DFT results

compound  space group  functional  mean atomic volume [A^3/atom]  lab value
Co2Ag2Cu  R3m  r2SCAN  13.8  -
Cs3BAs2  C2/c  r2SCAN  39.9  -
potassium hexafluoronickelate  Fm-3m  HSE06  15.3  -
In2STe2  Imm2  HSE06  34.4  -
B1 yttrium mononitride  -  PET-OMat-S (machine-learned potential)  14.7  volume 14.50 Å³/atom (diffraction)
SiC3O8  C2  WC  9.9  -
ordered Hf0.5Ti0.5Ni  P21/m  SevenNet-l3i5 (machine-learned potential)  14.9  -
NiCu5Al6  Cmmm  r2SCAN  12.7  -
ordered Mg0.5Zn0.5O  Pmma  r2SCAN+D4  9.4  -
Au3SnSb2  Fmmm  PET-OMAD-S (machine-learned potential)  22.7  -
CoBiS2  C2/m  HISS  19.5  -
Sr3AsSb  Pmmn  PBEsol  34.5  -